Computed values

Within PBE, the (11-20) surface of wurtzite AlN [P63mc] (7.8 Å film) is found to have a mean nearest-neighbor separation of 1.853 angstrom, an extent of the slab's atomic coordinates along the surface normal of 6.263 angstrom and a smallest interatomic separation of 1.802 angstrom.
A thin film exposing the (010) face of InGaAlAs3 (~10 Å thick ({100} of the parent tetragonal lattice), outermost As replaced by P) was studied in HSE06@PBE, where its ionisation energy equals 5.48 eV.
Al substituting for Zn (site 4 of 5) in Zn5Se4Te [R3m] (20% Al) was studied in LDA, where its lattice parameter a equals 4.110 angstrom, its unit-cell parameter c equals 47.94 angstrom, its average bond length at the dopant site (4 nearest neighbors) equals 2.446 angstrom and its volume change per atom equals 2.755 %.
GeSi2N4(010) surface [P2_1/m] (d_slab = 5.9 Å) was studied in LDA, where its E_vac − E_CBM equals 4.87 eV.
A neutral K-on-Sb antisite defect in K2SbNbO6 [Pmm2] (40-atom simulation cell) was studied in PBEsol, where its average outward movement of the atoms coordinating the defect site equals 0.265 angstrom and its maximum host-atom displacement equals 1.489 angstrom.
CoCuAl2(110) surface [P4/mmm] (d_slab = 6.1 Å) was studied in PBEsol, where its mean nearest-neighbor separation equals 2.456 angstrom, its extent of the slab's atomic coordinates along the surface normal equals 4.203 angstrom and its smallest interatomic separation equals 2.379 angstrom.
A (110)-oriented surface of GaP (gallium phosphide) (d_slab = 11.5 Å) was studied in MS2, where its E_vac − E_CBM equals 4.26 eV. Experiment gives it an electron affinity of 3.45 eV (single crystal, (110) face, cleaved surface, approximate preliminary value, photoemission).
Within PBEsol, RbNaTiF6(110) surface [F-43m] (d_slab = 12.0 Å) is found to have an ionisation energy of 8.32 eV.
Within HSE06@PBE, Rb incorporated on the Cs sublattice in hexagonal cesium magnesium chloride (1 in every 6 substituted) is found to have a calculated widest band gap in the vicinity of the Fermi level of 6.441 eV and a calculated energy separation between the highest filled and lowest empty states of 6.441 eV. As measured, undoped CsMgCl3 (P63/mmc) has a band gap of 8.5 eV.
ordered Cd0.2Zn0.8Se(100) surface [I-4m2] (d_slab = 8.0 Å) was studied in LDA, where its E_vac − E_CBM equals 4.16 eV.
Within r2SCAN+D3(BJ), Ta2PdSe6 [C2/m] is found to have a volume per atom of 22.2 Å^3/atom.
Within LDA, a sheet of BN [Fmm2] (3 layers) is found to have an E_vac − E_CBM of 2.32 eV. In the lab, BN (cubic, F-43m) shows an electron affinity of -0.3 eV.
Within PBEsol, Hg substituting for In (site 2 of 2) in In3AlN2P2 [Cmm2] (16.7% Hg) is found to have an average DOS within approximately ±0.4 eV of the Fermi level of 0.162 states/eV per atom.
B substituting for C (next to 2 Mo, 1 Nb and 3 Zr) in Zr2NbMoC4 [P-1] (1 in 16) was studied in r2SCAN (remark: doubtful: it includes the strain energy of another functional's geometry), where its substitutional energy equals 0.29 eV.
Within r2SCAN, Pb incorporated on the Na sublattice in Na2MgC2O6 [R-3] (1 in every 8 substituted) is found to have a calculated widest band gap in the vicinity of the Fermi level of 2.689 eV and a calculated energy separation between the highest filled and lowest empty states of 1.059 eV.
Within PBEsol, a neutral W-on-Si antisite defect (site 2 of 3) in HfWSn2Si4O16 [P-4m2] (24 atoms per supercell, pure elements as reference) is found to have an E_f of 5.13 eV.
Within PBE, HfNiSi2(100) surface [Pmn2_1] (d_slab = 7.7 Å) is found to have a surface formation energy of 1.34 J/m².
Within PBE, ordered Ge0.5Si0.5C(110) surface [I-42d] (6.4-Å-thick slab passivated with hydrogen) is found to have an E_vac − E_CBM of 2.32 eV.
half-Heusler HfNiSi(110) surface (d_slab = 4.0 Å) was studied in PBEsol, where its E_vac − E_CBM equals 3.76 eV.
Within PBE, a neutral Cu interstitial in SnSi2 [C2/m] (36-atom cell, Sn-rich) is found to have an E_f of 1.28 eV.
A neutral Si vacancy in SiO2 [Fddd] (36-atom cell) was studied in r2SCAN, where its average outward movement of the atoms coordinating the defect site equals -0.184 angstrom and its maximum host-atom displacement equals 0.782 angstrom.
wurtzite magnesium telluride(10-10) surface [P6_3mc] (d_slab = 16.0 Å) was studied in HSE06@PBE, where its E_vac − E_CBM equals 3.15 eV.
A neutral Cd vacancy (site 2 of 3) in MgCd3HgTe5 [Imm2] (30-atom cell, from the pure elements) was studied in PET-OMat-S (machine-learned potential), where its E_f equals 2.49 eV.
PNbS4(100) surface [I-4] (d_slab = 11.3 Å) was studied in PBEsol (remark: doubtful: the cells may differ in a second way, such as a distortion that only some of them made, so their differences needn't come from the stated change), where its mean nearest-neighbor separation equals 2.117 angstrom, its extent of the slab's atomic coordinates along the surface normal equals 14.05 angstrom and its smallest interatomic separation equals 1.922 angstrom.